First-principles data

Ca1 Cu2 S2 in I4/mmm
functional: PBE0
calculated smallest direct gap: 2.905 eV

Al2 Ga1 In1 O6 in Cm, biaxially strained by -2% in the (010) plane
functional: HSE06
calculated smallest direct gap: 5.009 eV

Ge1 Mg2 O6 Si1 in R3
functional: PBE
calculated smallest direct gap: 4.545 eV

Hf1 O9 Pb3 Sn2 in P4/mmm, at p = 10 GPa
functional: HSE06@PBE
calculated smallest direct gap: 3.937 eV

K2NiF4-type dicalcium silicate
functional: LDA
calculated smallest direct gap: 4.990 eV

Mo2 S2 Se1 Te1 in P3m1, under uniaxial strain of +1% in the [112̄0] direction
functional: SCAN
calculated smallest direct gap: 0.461 eV

rhombohedral lanthanum aluminate, (0001) in-plane biaxial strain of +2%, no out-of-plane cell relaxation
functional: r²SCAN0
calculated smallest direct gap: 6.759 eV
experimental value: unstrained LaAlO3 (R-3c): band gap 5.6 eV (single crystal, optical measurement)

AgBr in Fm-3m, on the lattice of AgCl
functional: PBEsol
calculated smallest direct gap: 2.860 eV
experimental value: unstrained AgBr (phase not stated): smallest direct gap 4.44 eV (4.2 K, exciton peak plus binding energy, optical absorption)

Hf1 S1 Se1 in P2₁/m, under uniaxial strain of -1.6% in the [001] direction
functional: HSE06
calculated smallest direct gap: 1.388 eV

Cd8 S7 Se1 in P2/m
functional: HSE06
calculated smallest direct gap: 0.936 eV

tetragonal tin monoxide, biaxially strained by +2% in the (001) plane
functional: PW91
calculated smallest direct gap: 1.909 eV
experimental value: unstrained SnO (P4/nmm): smallest direct gap 2.5 eV

GeSi3O8 in Cmmm, +1.6% biaxial strain in the (001) plane
functional: HSE06@PBE
calculated smallest direct gap: 5.723 eV

1T-hafnium disulfide in P3̄m1, biaxially strained by -1% in the (0001) plane
functional: GW (G0W0 from PBE)
calculated smallest direct gap: 2.735 eV

Ge1 O8 Si2 Zr1 in C2
functional: GLLB-SC
calculated smallest direct gap: 7.960 eV

Hf4ZrSe10, sheet, +4.8% biaxial strain in its plane
functional: LDA
calculated smallest direct gap: 0.975 eV

Al1 As3 Ga1 In1 in P3m1, in the unit cell of InGaAlP₃
functional: HSE06@PBE
calculated smallest direct gap: 1.317 eV

Se7 Te1 W4 in P3m1, biaxially strained by -2.4% in the (0001) plane
functional: HSE06@PBE
calculated smallest direct gap: 1.650 eV

hafnium oxide in P4₂/nmc
functional: PBE
calculated smallest direct gap: 4.756 eV
experimental value: HfO2 (phase not stated): smallest direct gap 5.9 eV

Sb4 Se3 Te3, two-dimensional crystal
functional: r2SCAN
calculated smallest direct gap: 1.009 eV

m-zirconia, biaxially strained by -4.5% in the (001) plane
functional: GW (G0W0 from PBEsol)
calculated smallest direct gap: 5.748 eV
experimental value: unstrained ZrO2 (monoclinic, P21/c): smallest direct gap 5.3 eV (electron energy loss spectroscopy)

tetragonal zircon BiVO4 in I41/amd
functional: PBE
calculated smallest direct gap: 2.579 eV

CdB2ZrO6 in R-3
functional: HSE06@PBE
calculated smallest direct gap: 6.076 eV

zincblende indium phosphide, under uniaxial strain of -2.25% in the [110] direction
functional: rVV10
calculated smallest direct gap: 0.234 eV
experimental value: unstrained InP (F-43m): band gap 1.35 eV (300 K)

AgKBr2 in P4/mmm
functional: RPBE+D3
calculated smallest direct gap: 0.987 eV